Simulation summary

formula  symmetry  case  theory  result  experimental value
CuCNS  P63mc  Br substituting for N, 1 in 8  rev-vdW-DF2  calculated widest gap near the Fermi level 0.950 eV; calculated gap between filled and empty levels 0.950 eV  undoped CuCNS (P63mc): band gap = 3.6 eV
Ta2NbWC4  R3m  (11-20) surface, 7.8 Å film  PBEsol  density of states within about 0.2 eV of the Fermi level 0.464 states/eV per atom  -